{"formula": "CrO(SeO₄)", "sg": "P1̄, No. 2", "xc": "r2SCAN shifted to the HSE06 gap", "real part of the complex refractive index at 589 nm": 1.54}
{"formula": "intermetallic Mg₅Ir", "sg": "C2/m, No. 12", "xc": "r2SCAN meta-GGA", "V_zz(Ir) [×10²¹ V/m²]": 6.53, "Ir quadrupolar asymmetry parameter η_Q": 0.70, "Ir quadrupolar coupling magnitude [MHz]": 129, "highest NQR transition frequency for Ir [MHz]": 69.5}
{"formula": "intermetallic TiVRhGa", "sg": "F4̄3m, No. 216", "xc": "r2SCAN meta-GGA", "bandwidth of the spin-wave dispersion [meV]": 306}
{"formula": "Hf2Co2Ga", "sg": "Immm", "xc": "r2SCAN + spin-orbit coupling", "anisotropy constant K [MJ/m³]": 1.14, "magnetocrystalline energy [meV per magnetic atom]": 0.28, "μ₀H_K [T]": 12, "magnetic hardness parameter": 5.07, "theoretical maximum energy product [kJ/m³]": 11}
{"formula": "intermetallic TiV₄Mn", "sg": "C2/m, No. 12", "xc": "r2SCAN + spin-orbit coupling", "orbital moment μ_L of Mn for b-axis magnetisation [μ_B]": 0.006, "orbital magnetic moment of titanium with spins along [0.70 0 1] [μ_B]": -0.006, "orbital magnetic moment of manganese with spins along [0.70 0 1] [μ_B]": 0.007}
{"formula": "intermetallic Ba₄IrAg", "sg": "C2/c, No. 15", "case": "Mössbauer signal from 193Ir nuclei", "xc": "r2SCAN meta-GGA", "quadrupole splitting (QS) at the Ir site [mm/s]": 0.99, "V_zz(Ir) [×10²¹ V/m²]": 6.27, "Ir quadrupolar asymmetry parameter η_Q": 0.41}
{"formula": "Ta₂O₃(TeO₃)₂", "sg": "P2₁/c, No. 14", "case": "Te antisite on the Ta site (TeTa), site 4e at 0.37 0.0 0.6, in the growth that favours it most", "xc": "r2SCAN with HSE06 band edges", "formation energy (charge +1, Fermi level at VBM) [eV]": -1.92, "formation energy (charge 0, Fermi level at VBM) [eV]": 1.38, "formation energy (charge -1, Fermi level at VBM) [eV]": 3.61}
{"formula": "LaPtCuGe2", "sg": "I-4m2", "xc": "r2SCAN meta-GGA", "V_zz(Pt) [×10²¹ V/m²]": -2.66, "Pt quadrupolar asymmetry parameter η_Q": 0.00}
{"formula": "Ba₂BiSbO₆(011̄2) with a TmOI(001) overlayer", "xc": "r2SCAN+rVV10", "work of separation per unit area [J m-2]": 0.30, "interface dipole barrier [eV]": -0.25}
{"formula": "RbK3Au2Bi2", "sg": "Pm", "xc": "r2SCAN+rVV10", "V_zz(Au) [×10²¹ V/m²]": -43.2, "Au quadrupolar asymmetry parameter η_Q": 0.01}
{"formula": "mercury zinc sulfide (HgZnS₂)", "sg": "P4̄m2, No. 115", "case": "Hg interstitial (Hgᵢ), in the growth that favours it most", "xc": "r2SCAN with HSE06 band edges", "remark": "further charges may be stable", "E_form (E_F at midgap) [eV]": 1.25}
{"formula": "silver copper aluminum oxide (AgCuAl₂O₄)", "sg": "P6̄m2, No. 187", "xc": "GW (G0W0@r2SCAN)", "calculated band gap E_g [eV]": 2.3}
{"formula": "a-W₇₆La₂₄", "xc": "r2SCAN meta-GGA", "remark": "a learned potential made the glass; the density missed its lab check", "mean coordination by solid-angle shells": 12.233, "mean bond length by solid-angle shells [Å]": 3.109}
{"formula": "bismuth indium oxide (Bi₃InO₆)", "sg": "R3̄, No. 148", "case": "Bi-site Sn (SnBi), in the growth that favours it most", "xc": "r2SCAN with HSE06 band edges", "E_form (E_F at midgap) [eV]": 0.83}
{"formula": "Cu2SnO3", "sg": "Imm2", "case": "holes", "xc": "HSE06 + spin-orbit coupling", "thermoelectric power at 300 K and a carrier density of 1e+18 cm⁻³ [uV/K]": -13, "thermoelectric power at 300 K and a carrier density of 1e+19 cm⁻³ [uV/K]": -11, "thermoelectric power at 300 K and a carrier density of 1e+20 cm⁻³ [uV/K]": 10, "thermoelectric power at 300 K and a carrier density of 1e+21 cm⁻³ [uV/K]": 63}
{"formula": "FeAuTe4", "sg": "C2/m", "case": "197Au Mössbauer spectrum", "xc": "r2SCAN+rVV10", "quadrupole splitting (QS) at the Au site [mm/s]": -1.65, "V_zz(Au) [×10²¹ V/m²]": -15.5, "Au quadrupolar asymmetry parameter η_Q": 0.10}
{"formula": "P3121 IrGe4(0001) on Cmcm TlI(010)", "xc": "r2SCAN+rVV10", "remark": "this method failed a lab check: work of separation", "work of separation per unit area [J m-2]": 0.44}
{"formula": "TeF4", "sg": "P212121", "xc": "r2SCAN+rVV10", "vibrational contribution to the free energy at 298 K [meV/atom]": 8}
{"formula": "strontium iridium platinum germanide (Sr₂IrPt₃Ge₄)", "sg": "P4̄m2, No. 115", "case": "Mössbauer signal from 193Ir nuclei", "xc": "r2SCAN meta-GGA", "quadrupole splitting (QS) at the Ir site [mm/s]": -0.80, "V_zz(Ir) [×10²¹ V/m²]": -5.17, "Ir quadrupolar asymmetry parameter η_Q": 0.00}
{"formula": "Mg13Ir3", "sg": "R-3c", "xc": "r2SCAN meta-GGA", "V_zz(Ir) [×10²¹ V/m²]": -2.91, "Ir quadrupolar asymmetry parameter η_Q": 0.35, "Ir quadrupolar coupling magnitude [MHz]": 57.4, "highest NQR transition frequency for Ir [MHz]": 29.3}
{"formula": "rhombohedral barium cerate", "sg": "R3̄c, No. 167", "case": "mobile electrons", "xc": "HSE06 + spin-orbit coupling", "remark": "The electrons are so heavy that they may hop rather than move in bands, which the calculation assumes", "thermoelectric power at 900 K and a carrier density of 1e+18 cm⁻³ [uV/K]": -888, "thermoelectric power at 900 K and a carrier density of 1e+19 cm⁻³ [uV/K]": -689, "thermoelectric power at 900 K and a carrier density of 1e+20 cm⁻³ [uV/K]": -491, "thermoelectric power at 900 K and a carrier density of 1e+21 cm⁻³ [uV/K]": -293}
{"formula": "defect chalcopyrite zinc gallium selenide", "sg": "I4̄, No. 82", "case": "Ga interstitial (Gaᵢ), in the growth that favours it most", "xc": "r2SCAN with HSE06 band edges", "remark": "further charges may be stable", "E_form (E_F at midgap) [eV]": 1.43}
{"formula": "SnS₂/Bi₂Te₂Se bilayer", "xc": "HSE06 with a spin-orbit shift", "calculated E_g(Bi₂Te₂Se) [eV]": 0.506, "calculated E_g(SnS₂) [eV]": 2.457}
{"formula": "intermetallic Ni₂RhPt₃", "sg": "P4/mmm, No. 123", "xc": "r2SCAN + spin-orbit coupling", "anisotropy constant K [MJ/m³]": 2.93, "magnetocrystalline energy [meV per magnetic atom]": 0.50, "μ₀H_K [T]": 13, "magnetic hardness parameter": 3.38, "theoretical maximum energy product [kJ/m³]": 64}
{"formula": "intermetallic Ti₃Fe₂In", "sg": "P4/mmm, No. 123", "xc": "r2SCAN + spin-orbit coupling", "orbital contribution to the Fe magnetic moment with spins oriented along the c axis [μ_B]": 0.033, "m_orb(Fe) for M ∥ a [μ_B]": 0.036}
{"formula": "Sc₄AuC₂P", "sg": "P6̄m2, No. 187", "case": "Mössbauer signal from 197Au nuclei", "xc": "r2SCAN meta-GGA", "quadrupole splitting (QS) at the Au site [mm/s]": 2.88, "V_zz(Au) [×10²¹ V/m²]": 27.2, "Au quadrupolar asymmetry parameter η_Q": 0.00}
{"formula": "nickel platinum phosphide (NiPt₅P)", "sg": "P4/mmm, No. 123", "xc": "r2SCAN meta-GGA", "absolute value of the spin moment μ_S at the Ni site (SOC included) [μ_B]": 1.34}
{"formula": "KReOBr₄", "sg": "C2/m, No. 12", "xc": "r2SCAN meta-GGA", "Curie–Weiss θ [K]": 165}
{"formula": "MnPaAsO6", "sg": "P-31c", "xc": "r2SCAN + spin-orbit coupling", "anisotropy constant K [MJ/m³]": -0.16, "magnetocrystalline energy [meV per magnetic atom]": -0.11}
{"formula": "monoclinic zirconia", "sg": "P2₁/c, No. 14", "case": "Sr–Cl defect pair (SrZr–ClO)", "xc": "HSE06 hybrid DFT", "remark": "Cl_O–Sr_Zr(+1) is lower with its parts further apart", "transition level (3+/+) above E_v [eV]": 0.82, "transition level (3+/+) below E_c [eV]": 4.47, "transition level (+/-) above E_v [eV]": 1.09, "transition level (+/-) below E_c [eV]": 4.20}
{"formula": "AgSbO3", "sg": "Fd-3m", "case": "on the r2SCAN structure", "xc": "G0W0@PBE", "calculated lowest direct bandgap [eV]": 2.37, "experiment": "band gap = 2.3 eV (powder, spectroscopic ellipsometry)"}
{"formula": "Mg2CdZn2S5", "sg": "I-4m2", "xc": "r2SCAN meta-GGA", "vibrational contribution to the free energy at 298 K [meV/atom]": -4}